When cesium metavanadate (CsVO$_3$) [Pbcm, #57] is calculated with PBEsol, the cell length a is 5.416 Å, the unit cell dimension b is 12.168 Å and the c is 5.766 Å. In experiments on it, a = 5.393, b = 12.249, c = 5.786 Å (diffraction, on the paper's own axes). When spinel mercury indium sulfide is calculated with HSEsol, the cell length a is 10.816 Å. Experimentally, it has a = 10.812 Å (spinel). We ran BLYP on half-Heusler HfPtSn and found that its cell length a is 6.479 Å. Measurements on it find a = 6.31 Å (diffraction). When 3C-silicon carbide [F-43m, #216] is calculated with r2SCAN, the cell length a is 4.356 Å. When SiC (F-43m) is measured, a = 4.36 Å (β (cubic)). When monoclinic indium niobate is calculated with r2SCAN+D4, the cell length a is 4.850 Å, the unit cell dimension b is 5.780 Å, the c is 5.143 Å and the unit cell parameter beta is 91.01 degrees. In experiments on it, a = 4.836, b = 5.771, c = 5.144 Å (powder X-ray diffraction, on the paper's own axes). When EuCdGeS$_4$ [Ama2, #40] is calculated with B3LYP, the cell length a is 10.601 Å, the unit cell dimension b is 10.506 Å and the c is 6.566 Å. We ran revPBE on Pb$_3$BiV$_3$O$_{12}$ [Cc, #9] and found that its cell length a is 11.192 Å, its unit cell dimension b is 15.854 Å, its c is 9.658 Å and its unit cell parameter beta is 125.38 degrees. When AlCl3 [C2/m] is calculated with HSEsol, the cell length a is 5.912 Å, the unit cell dimension b is 10.239 Å, the c is 6.592 Å and the unit cell parameter beta is 106.73 degrees. Measurements on it find a = 5.914, b = 10.234, c = 6.148 Å (diffraction structure refinement, on the paper's own axes). We ran RPBE on delafossite palladium cobaltate [R-3m, #166] and found that its cell length a is 2.892 Å and its c is 17.982 Å. When it is measured, a = 2.83, c = 17.73 Å (3R delafossite, 300 K). When Zr$_5$Ge$_3$ [P6$_3$/mcm, #193] is calculated with r2SCAN, the cell length a is 8.081 Å and the c is 5.617 Å. When it is measured, a = 7.99 Å (Mn5Si3 type, at 31.2% Ge). We ran r2SCAN+D4 on LaAu$_2$Ge$_2$ [I4/mmm, #139] and found that its cell length a is 4.452 Å and its c is 10.461 Å. When LaAu2Ge2 (I4/mmm) is measured, a = 4.422, c = 10.45 Å (ThCr2Si2-type tetragonal, 300 K, powder XRD). We ran SCAN on Ag$_2$GeS$_3$ [Cmc2$_1$, #36] and found that its cell length a is 11.767 Å, its unit cell dimension b is 7.019 Å and its c is 6.451 Å. In the lab, Ag2GeS3 (Cmc21) shows a = 11.788, b = 7.075, c = 6.343 Å (300 K, synchrotron powder XRD, on the paper's own axes). When L21 Rh$_2$CuSn is calculated with r2SCAN0, the cell length a is 6.109 Å. In experiments on it, a = 6.146 Å (Heusler). We ran SCAN on TbN [Fm-3m] and found that its cell length a is 4.906 Å. Measurements on it find a = 4.933 Å (NaCl type). When perovskite KCoF3 [Pm-3m] is calculated with r2SCAN, the cell length a is 4.051 Å. Experiment gives KCoF3 (Pm-3m) a = 4.069 Å. We ran PBEsol on iridium trisilicide (IrSi$_3$) [P6$_3$mc, #186] and found that its cell length a is 4.745 Å and its c is 6.292 Å. As measured, it has a = 4.351, c = 6.622 Å (diffraction).